SrCaTa2O6 (I-42m), +1.5% biaxial strain in the (110) plane | GGA-PBEsol | strain normal to the (110) plane: -0.619 %
Nb3CrN4 (C2/m) | r²SCAN (remark: not the ground state) | net moment: 0.33 μB/atom
Bi2O2Se (R-3m) | PBE+D3(BJ) (remark: doubtful) | hole mass (harmonic mean over directions): 0.485 m_e; vs experiment: Bi2O2Se (I4/mmm): hole mass = 2.41 m_e (single crystal, longitudinal, ARPES)
CuSbSe2 (R3m) | GGA-PBE | energy of formation: -0.01 eV/atom; vs experiment: CuSbSe2 (Pnma): formation enthalpy = -98.4 kJ/mol (at 298 K, by electromotive force measurements)
MoReS4, atomically thin sheet, biaxial in-plane strain ε = +0.8% | GGA-PBE | mean distance to the nearest neighbour: 2.397 Å | height between the outermost atoms: 3.235 Å | shortest distance from S to its first shell of neighbours: 2.381 Å | longest distance from S to its first shell of neighbours: 2.470 Å
Mg3SSeTe (P3m1) | PW91 | volume: 28.4 Å³/atom
Mg2AgGe (F-43m) | PET-OMat-S (machine-learned potential) (remark: without LO-TO splitting) | top optical phonon: 233 cm-1
ordered Na0.75Li0.25FeO2 (C2/m) | r²SCAN | net moment: 0.00 μB/atom
rutile GeO2 (P42/mnm), +1% biaxial strain in the (001) plane, other dimensions held | rigid-ion Morse (force field) | energy relative to the unstrained cell: 3.479 meV/atom | mean in-plane stress, positive in tension: 5.738 GPa
Cd6Se5Te (R3), uniaxial strain ∥ [0001]: +1% | PBE0@PBE | theoretical band gap: 2.07 eV
CoRuTa4 (P4/mmm) | GGA-PBEsol | energy of formation: 0.28 eV/atom
Sc5AlN6 (P-6m2) | rSCAN | theoretical band gap: 1.16 eV
NbMo (Cmmm), at 16 GPa | MACE-MPA-0 (machine-learned potential) | volume: 15.9 Å³/atom
MnFeSe2 (P-3m1), uniaxial strain ∥ [0001]: -1.6% | GGA-PBE | mean Fermi velocity: 3.020 10⁵ m/s | largest spin moment on one atom: 3.680 μB | energy relative to the unstrained cell: 1.522 meV/atom | uniaxial stress, positive in tension: -1.761 GPa
Ge2Si5C5 (Cm) | GGA-PBE | density of states within about 0.4 eV of the Fermi level: 0.289 states/eV per atom
cubic BaZrO3 (Pm-3m) | HSE06 | theoretical band gap: 4.63 eV; vs experiment: optical gap = 4.76 eV (assuming an indirect gap, at an unstated temperature, from a Tauc plot of transmission, on a single crystal)
CaCuOTe (Pmmm) | PW91 | density of states within about 0.2 eV of the Fermi level: 0.414 states/eV per atom | mean Fermi velocity: 4.080 10⁵ m/s
Sc3GaC (Pm-3m) | rev-vdW-DF2 | longitudinal speed of sound in a polycrystal: 7.363 km/s | transverse speed of sound in a polycrystal: 4.630 km/s | elastic Debye temperature: 582.5 K
HfSeTe, atomically thin sheet | GGA-PBE (remark: doubtful: the gap is so narrow that the bands may be inverted) | hole mass (harmonic mean over directions): 0.523 m_e
ordered In0.75Ga0.25N (P-43m) | GGA-PBE | bulk modulus: 131 GPa
ZrPbPBr, atomically thin sheet, biaxial in-plane strain ε = +0.8% | GGA-PBEsol | density of states within about 0.2 eV of the Fermi level: 0.405 states/eV per atom | energy relative to the unstrained cell: 0.719 meV/atom | mean in-plane stress, positive in tension: 0.679 N/m
ordered In0.5Ga0.5AlSe3 (R3) | SCAN | theoretical smallest direct gap: 0.738 eV
ordered NaTa0.5Nb0.5O3 (Pmm2) | HSE06@PBE | theoretical band gap: 3.86 eV
Si5CGe4 (R3m) | GGA-PBEsol | volume: 19.0 Å³/atom
Sr2TiNbO6 (P4/mmm), +3% biaxial strain parallel to (001) | GGA-PBE | density of states within about 0.2 eV of the Fermi level: 0.228 states/eV per atom | energy relative to the unstrained cell: 23.63 meV/atom | mean in-plane stress, positive in tension: 9.420 GPa
Co (Fm-3m), without spin polarization | GGA-PBEsol (remark: doubtful) | energy relative to the ferromagnetic start: 175.8 meV per Co atom
In2GaAs3 (P3m1), cell parameters taken from In2GaP3 | GGA-PBEsol (remark: doubtful: the gap is so narrow that the bands may be crossed or inverted) | theoretical band gap: 0.11 eV
MnFeNi6 (P4/mmm), -2.4% biaxial strain parallel to (110) | GGA-PBEsol | density of states within about 0.2 eV of the Fermi level: 0.767 states/eV per atom | spin polarisation near the Fermi level: -32.17 % | largest spin moment on one atom: 3.283 μB
ordered Hf0.25Zr0.5Ti0.25O2 (I-42m), uniaxial strain ∥ [100]: +3% | GGA-PBEsol | mean electron mass: 2.78 m_e
SnSe2, atomically thin sheet, cell parameters taken from ZrSe2 | optB88-vdW | lowest optical phonon at the zone centre (negative if imaginary): 110.9 cm⁻¹
magnetite (Fe3O4) (Fd-3m), at 6 GPa | GGA-PBEsol | volume: 9.8 Å³/atom; vs experiment: Fe3O4 (Fd-3m) at ambient pressure: volume = 10.56 Å³/atom (diffraction)
NiRu (P4/mmm) | PET-OMat-S (machine-learned potential) | bulk modulus: 244 GPa